CuMoO4-III (P-1): theory against experiment

Formation energy: calculated: r²SCAN+U -1.559 eV/atom; r²SCAN -1.65 eV/atom; r²SCAN+U+rVV10 -1.561 eV/atom | lab: -225 kcal/mol, or -1.63 eV/atom (formation enthalpy, 298 K); -226.6 kcal/mol, or -1.638 eV/atom (formation enthalpy)
Bulk modulus: calculated: r²SCAN+U+rVV10 124 GPa; r²SCAN 105 GPa; r²SCAN+U 110 GPa | lab: 62 GPa (α, third-order Birch-Murnaghan fit, B' = 5.1, high-pressure powder XRD); 67 GPa (α, powder, second-order Birch-Murnaghan fit, B0' fixed at 4, high-pressure XRD)
Volume: calculated: r²SCAN+U 11.16 Å³/atom; r²SCAN 11.13 Å³/atom; MACE-MPA-0 (machine-learned potential) 11.73 Å³/atom; r²SCAN+U+rVV10 10.95 Å³/atom | lab: 11.13 Å³/atom (diffraction)